- Fe3Co2Ni in Cmmm: DFT (PBE) longest center-to-vertex distance in the Co coordination polyhedron 3.005 Å
- parascandolaite (KMgF3), -1% isotropic strain within the (110) plane: SevenNet-l3i5+D3(BJ) (machine-learned potential) (remark: without LO-TO splitting) highest Γ-point phonon frequency 490 cm^-1 [experimental value: unstrained KMgF3 (Pm-3m): highest zone-centre phonon = 456.7 cm⁻¹ (single crystal, infrared reflectivity at room temperature)]
- antiperovskite Fe3AlC: DFT (PBE) density of electronic states g(E) within roughly 0.2 eV on either side of the Fermi level 0.936 states/eV per atom, spin polarization ratio near the Fermi energy -57.50 %, maximum local spin moment 0.990 μ_B
- trigonal ordered Cd0.25Mg0.75O in P3m1: DFT (PBE) me* 0.33 m0
- tetragonal BaCo2ZrO6 in P4/mmm: DFT (PBE) calculated band gap Eg 0.0 eV
- rhombohedral Sb2SSeTe in R3m: PET-MAD-S 1.6+D3(BJ) (machine-learned potential) Hill shear modulus 18.16 GPa, modulus of elasticity (Hill average) 45.19 GPa, C11 76.88 GPa, C12 23.58 GPa, C13 18.90 GPa, C33 26.89 GPa
- trigonal Ti3Mo3Al2C4 in P-3m1: SevenNet-l3i5 (machine-learned potential) (remark: without LO-TO splitting) highest Γ-point phonon frequency 658 cm^-1
- rhombohedral ZnTlGaO4 in R3m: SevenNet-l3i5+D3(BJ) (machine-learned potential) frequency of the lowest Γ-point optical mode (negative values denote imaginary frequencies) 69.66 cm^-1
- romarchite (SnO): DFT (LDA) atomic volume 17 Å3/atom [experimental value: volume = 18.13 Å³/atom (296 K, diffraction)]
- Zr3Mo3C2N4 in P3m1: optB86b-vdW formation energy -0.8 eV per atom
- tetragonal Ce2MnN2Cl2 in I4/mmm, +1% [001] uniaxial strain: DFT (PBEsol) (remark: doubtful) magnetic moment per atom 0.2 μB per atom
- Cu2H2OS in Pm: DFT (PBE) (remark: doubtful) cell parameter along the c axis 4.410 Å
- trigonal Li2MnO2 in P-3m1, +1.5% [0001] uniaxial strain: PBE+U magnetic moment per atom 1.0 μB per atom
- orthorhombic NbBi2O6 in Pbca, pressure: 20 GPa: DFT (r2SCAN) longest center-to-vertex distance in the Bi coordination polyhedron 2.625 Å, volume change -15.62 %
- WTe2, isolated sheet, +3% uniaxial strain along the shortest lattice vector: SCAN ionization energy 4.9 eV
- trigonal In3PAs2 in P3m1, +2% [0001] uniaxial strain: DFT (PBE) atomic volume 29 Å3/atom
- trigonal HfSSe in P3m1, +1.5% [1-100] uniaxial strain: PBE+D3(BJ) atomic volume 23 Å3/atom
- rhombohedral Ta3Ti2V2C7 in R-3m, -1.5% isotropic strain within the (11-20) plane: PET-MAD-S 1.6 (machine-learned potential) atomic volume 10 Å3/atom
- cubic Sr2ZnOsO6 in Fm-3m, in the unit cell of Sr2CdOsO6: DFT (PBEsol) magnetic moment per atom 0.2 μB per atom
- RuMn3Se8 in R-3: DFT (r2SCAN) (remark: doubtful: it includes the strain energy of another functional's geometry) formation energy -0.4 eV per atom
- trigonal Nb2CO in P3m1, in the unit cell of Nb2CN: WC calculated band gap Eg 0.0 eV
- delafossite AuAlO2 in R-3m, relaxed from R-3m: MACE-MPA-0 (machine-learned potential) atomic volume 12 Å3/atom
- rock-salt LaSb in Fm-3m: DFT (PBE) incompressibility 53 GPa [experimental value: bulk modulus = 71.5 GPa]
- rhombohedral Ti7C3N4 in R3m, -0.75% isotropic strain within the (11-20) plane: DFT (r2SCAN) lattice constant a 3.006 Å, cell parameter along the c axis 51.49 Å, mass density 5.249 g/cm^3, average nearest-neighbor distance 2.111 Å, minimum distance from Ti to its nearest neighbors 2.099 Å, longest center-to-vertex distance in the Ti coordination polyhedron 2.164 Å
- HfWO5 in Pm: SevenNet-0 (machine-learned potential) atomic volume 14 Å3/atom
- tetragonal LaBa2NbO6 in P4/mmm: SevenNet-0 (machine-learned potential) formation energy -2.8 eV per atom
- tetragonal LiLaRu2O6 in P4/mmm: SevenNet-l3i5 (machine-learned potential) incompressibility 168 GPa
- GaN: DFT (PBEsol) incompressibility 189 GPa [experimental value: bulk modulus = 202.4 GPa (experimental value quoted from Tsuchiya et al.)]
- monoclinic ordered PtNiGe0.5Si1.5 in Pm: MS2 atomic volume 14 Å3/atom
- Na3Fe3PtO8 in R-3m: DFT (PBEsol) (remark: not the ground state; doubtful: the cells may be in different spin or electronic states, so their differences needn't come from the stated change) atomic volume 11 Å3/atom
- CsCl-type LaZn in Pm-3m, -3% biaxial strain in the (111) plane: DFT (PBEsol) atomic volume 24 Å3/atom [experimental value: unstrained LaZn (Pm-3m): volume = 26.37 Å³/atom (diffraction)]
- CuAu-ordered GaAs0.5P0.5 in P-4m2, +1% isotropic strain within the (001) plane: GW (G₀W₀@PBE) calculated band gap Eg 1.1 eV [experimental value: unstrained GaAs0.5P0.5 (alloy, F-43m): band gap = 2.05 eV]